{"formula": "Pb3SiO", "sg": "Pm-3m", "xc": "PBE", "E_form [eV per atom]": 0.0}
{"formula": "Sr2Sn2VO6", "sg": "Cmce", "xc": "PBE+U", "E_form [eV per atom]": -2.4}
{"formula": "B2 ZrRu", "sg": "Pm-3m", "xc": "PBE", "cell volume per atom [A^3/atom]": 18, "experiment": "volume = 17.16 Å³/atom (diffraction)"}
{"formula": "BaGdSi4", "sg": "Immm", "case": "ε_biax = -1% in the (010) plane", "xc": "PBEsol", "maximum first-shell Gd–neighbour separation r_max [Å]": 3.075, "lattice strain Δd/d0 of the (010) planes [%]": 0.813}
{"formula": "TlBPAs", "sg": "R3m", "case": "on the lattice of InBPAs", "xc": "MACE-MPA-0 (machine-learned potential)", "remark": "without LO-TO splitting", "highest Γ-point phonon frequency [cm⁻¹]": 521}
{"formula": "Cu3Zn2", "sg": "R-3m", "case": "ε_biax = +3% in the (0001) plane", "xc": "PBE", "cell volume per atom [A^3/atom]": 13}
{"formula": "WMoSe6", "sg": "Amm2", "xc": "rev-vdW-DF2", "DOS near EF (about ±0.2 eV) [states/eV per atom]": 0.479}
{"formula": "GaAlAsSb", "sg": "Pmm2", "xc": "r2SCAN", "remark": "doubtful: it includes the strain energy of another functional's geometry", "E_form [eV per atom]": -0.3}
{"formula": "Cu3Ni", "sg": "I4/mmm", "case": "-1% uniaxial strain parallel to [100]", "xc": "r2SCAN", "Fermi velocity averaged over the Fermi surface [10⁵ m/s]": 5.885, "elastic strain energy [meV atom⁻¹]": 0.351, "stress along the uniaxial loading direction (positive for tension) [GPa]": -0.919}
{"formula": "SnGe", "sg": "F-43m", "case": "at 4 GPa", "xc": "PET-OMat-S (machine-learned potential)", "cell volume per atom [A^3/atom]": 28}
{"formula": "Fe2Pt", "sg": "R32", "xc": "r²SCAN+rVV10", "magnetization M [μB/atom]": 2.0}
{"formula": "CoAg", "sg": "P-6m2", "xc": "r2SCAN", "remark": "doubtful: it includes the strain energy of another functional's geometry", "E_form [eV per atom]": 0.4}
{"formula": "HfTi2NbSi4", "sg": "Pmmm", "case": "ε_biax = +1.2% in the (001) plane", "xc": "PBE", "cell volume per atom [A^3/atom]": 16}
{"formula": "GaSb3Se3Te3", "sg": "P3m1", "xc": "PBE+D3(BJ)", "density [g/cc]": 6.047, "average nearest-neighbor distance ⟨dNN⟩ [Å]": 2.796, "cell parameter a [Å]": 4.154, "c-axis lattice parameter [Å]": 19.38, "average nearest-neighbor distance at the 6-coordinate Ga site [Å]": 3.123}
{"formula": "CdPTe3", "sg": "C2/m", "xc": "PBE+D3(BJ)", "E_form [eV per atom]": 0.0}
{"formula": "elemental iron", "sg": "Fm-3m", "xc": "PBEsol", "remark": "doubtful", "elastic constant C44 [GPa]": 277.3, "νH": 0.246, "longitudinal wave velocity of the polycrystalline aggregate [km/s]": 7.867, "transverse sound velocity vt of the polycrystalline aggregate [km/s]": 4.568, "θD^el [K]": 703.5, "experiment": "Fe (Im-3m): longitudinal speed of sound = 5.96 km/s (bulk (plate) velocity), transverse speed of sound = 3.23 km/s (polycrystal, 293 K), Debye temperature = 453 K (calorimetric, heat capacity Debye fit); Fe (α, bcc, Im-3m): Poisson's ratio = 0.29"}